Simulation summary

PET-OMAD-S+D3(BJ) (machine-learned potential) predicts that monoclinic Sc2Sb2S3Te3 (No. 6) has a mean atomic volume of 24.8 A^3/atom.
EAM (force field) predicts that Ag2Pd3 (Fmmm) has a mean atomic volume of 15.5 A^3/atom.
MS-PBEl gives cubic PrVO3 (No. 221) (remark: doubtful) a mean atomic volume of 11.8 A^3/atom. When it is measured, the volume is 11.77 Å³/atom (diffraction).
MACE-MPA-0 (machine-learned potential) gives tetragonal BaPbTa2O6 (No. 123) a mean atomic volume of 14.0 A^3/atom.
GGA-PBEsol gives orthorhombic CaCd3O2S2 (No. 25) a mean atomic volume of 17.5 A^3/atom.
PET-OMAD-S+D3(BJ) (machine-learned potential) gives hexagonal Ti2Si (No. 194) a mean atomic volume of 14.1 A^3/atom.
MACE-MPA-0 (machine-learned potential) gives orthorhombic CaPbSn2Te2S2 (No. 74) a mean atomic volume of 30.1 A^3/atom.
r²SCAN gives monoclinic Hg3CdS2Te2 (No. 8) a mean atomic volume of 30.6 A^3/atom.
HSE gives tetragonal Sr3Al2O6 (No. 139) a mean atomic volume of 12.8 A^3/atom.
r²SCAN gives monoclinic CsKNa2TeSe (No. 6) a mean atomic volume of 34.7 A^3/atom.
SevenNet-0 (machine-learned potential) predicts that tetragonal Pb2OF2 (No. 137) has a mean atomic volume of 20.7 A^3/atom. Experiment gives Pb2OF2 (P42/nmc) a volume of 19.02 Å³/atom (diffraction).
PET-OMat-S (machine-learned potential) gives orthorhombic BaMgS2 (No. 59) a mean atomic volume of 25.9 A^3/atom.
MS2 gives cubic NbCoPb (No. 216) a mean atomic volume of 17.9 A^3/atom.
r²SCAN predicts that tetragonal MgCuAgGeO4 (No. 82) has a mean atomic volume of 12.7 A^3/atom.
GGA-PBEsol gives tetragonal ScHfTaO6 (No. 102) a mean atomic volume of 12.0 A^3/atom.
rev-vdW-DF2 gives TaNi2S3 (P21/m) a mean atomic volume of 17.0 A^3/atom.
r²SCAN+rVV10 gives Nb3B4 (Immm) a mean atomic volume of 10.4 A^3/atom. In experiments on it, the volume is 10.97 Å³/atom (diffraction).
GGA-PBEsol gives ScV2Ga4 (I4/mmm) a mean atomic volume of 15.0 A^3/atom.
AM05 gives tetragonal TiWCu (No. 129) a mean atomic volume of 14.3 A^3/atom.
r²SCAN predicts that trigonal GaAl2As3 (No. 156) has a mean atomic volume of 22.8 A^3/atom.
PET-OMat-S (machine-learned potential) predicts that tetragonal ThCo2P2 (No. 129) has a mean atomic volume of 14.8 A^3/atom.
r²SCAN predicts that SrPb2V2O8 (R-3m) has a mean atomic volume of 14.4 A^3/atom.
r²SCAN gives orthorhombic Mg2ZnSi (No. 38) a mean atomic volume of 18.7 A^3/atom.
r²SCAN+D3(BJ) gives monoclinic ScTaO4 (No. 10) a mean atomic volume of 13.1 A^3/atom.